DFT results

When Au2AgSn3 [P-3m1] (on the lattice of Au2CuSn3) is calculated with GGA-PBEsol, the calculated VBM–CBM gap is 0.0 eV.
When rhombohedral GeSiO3 [R-3] is calculated with LDA+U, the calculated VBM–CBM gap is 2.8 eV.
We ran LDA on tetragonal LiInO2 [P4/nmm] (under biaxial strain of +0.75% in the (001) plane) and found that its calculated VBM–CBM gap is 1.2 eV. Measurements on unstrained LiInO2 (tetragonal, I41/amd) find a band gap of 4.0 eV (powder, UV-vis diffuse reflectance).
We ran HSE06@PBE on orthorhombic HfZr3O8 [Pmm2] (under biaxial strain of +2% in the (100) plane) and found that its calculated VBM–CBM gap is 6.1 eV.
When trigonal GaAlN2 [P3m1] (under biaxial strain of +1% in the (0001) plane) is calculated with HSE06@PBE, the calculated VBM–CBM gap is 4.0 eV.
We ran r²SCAN on tetragonal LaLuAl2O6 [I-42m] (under biaxial strain of -1.2% in the (100) plane) and found that its calculated VBM–CBM gap is 4.4 eV.
We ran r²SCAN on tetragonal Ca2Au2Pb [P4/mbm] and found that its calculated VBM–CBM gap is 0.0 eV.
When ScAl3N4 [C2/m] (on the lattice of GaAl3N4) is calculated with GGA-PBE, the calculated VBM–CBM gap is 2.0 eV.
When cubic perovskite SrTiO3 is calculated with GGA-PBEsol, the calculated VBM–CBM gap is 1.9 eV. Measurements on it find a band gap of 3.2 eV (powder, photoelectrochemical photocurrent spectrum).
We ran HSE06@PBE on monoclinic PbGeSi2O8 [C2/m] and found that its calculated VBM–CBM gap is 3.1 eV.
When tetragonal AgCuIn2Se2S2 [P-4] (under biaxial strain of +1.6% in the (100) plane) is calculated with PBE+D3(BJ), the calculated VBM–CBM gap is 0.0 eV.
We ran rSCAN on CdSn4S2Te3 [I4mm] and found that its calculated VBM–CBM gap is 0.0 eV.
We ran HSE06@PBE on rhombohedral InAlO3 [R3c] (under biaxial strain of +0.75% in the (0001) plane) and found that its calculated VBM–CBM gap is 3.9 eV.
We ran GGA-PBE on D022 TaAl3 [I4/mmm] and found that its calculated VBM–CBM gap is 0.0 eV. Experimentally, it has a band gap of 0 eV (metallic, no gap).
When 10H-SiC [P3m1] (+3.6% biaxial strain in the (0001) plane) is calculated with HSE06@PBE, the calculated VBM–CBM gap is 2.7 eV. Experimentally, unstrained SiC (2H, P63mc) has a band gap of 3.2 eV.
We ran GGA-PBE on orthorhombic Nb3WO8 [Immm] (at 20 GPa) and found that its calculated VBM–CBM gap is 0.0 eV.
When CdAlGaS4 [I-4] (-3% biaxial strain in the (110) plane) is calculated with HSEsol, the calculated VBM–CBM gap is 3.3 eV.
We ran HSE06@PBE on orthorhombic Ta2O5 [Pmmn] and found that its calculated VBM–CBM gap is 4.0 eV. In experiments on Ta2O5 (Amm2), the band gap is 4.0 eV (powder, diffuse reflectance).
We ran r²SCAN on orthorhombic LiAuO [Fddd] (under uniaxial strain of -2.25% in the [100] direction, other dimensions fixed) and found that its calculated VBM–CBM gap is 0.9 eV.
We ran HSE06 on trigonal Se [P3121] and found that its calculated VBM–CBM gap is 1.6 eV. Experiment gives Se (P3121) a band gap of 1.8 eV (0 K).
We ran RPBE on bcc Fe and found that its calculated VBM–CBM gap is 0.0 eV. Measurements on it find a band gap of 0 eV (a metal, no gap).
We ran WC on CsCl-type CsBr [Pm-3m] (+2.4% biaxial strain in the (110) plane) and found that its calculated VBM–CBM gap is 4.3 eV. Experiment gives unstrained CsBr (CsCl type, Pm-3m) a band gap of 7.3 eV (mostly low-temperature values).
We ran HSE06 on Sc2InGaN4 [Cmmm] and found that its calculated VBM–CBM gap is 1.4 eV.
We ran HSE06@PBE on monoclinic GaAlS3 [Cm] and found that its calculated VBM–CBM gap is 2.3 eV.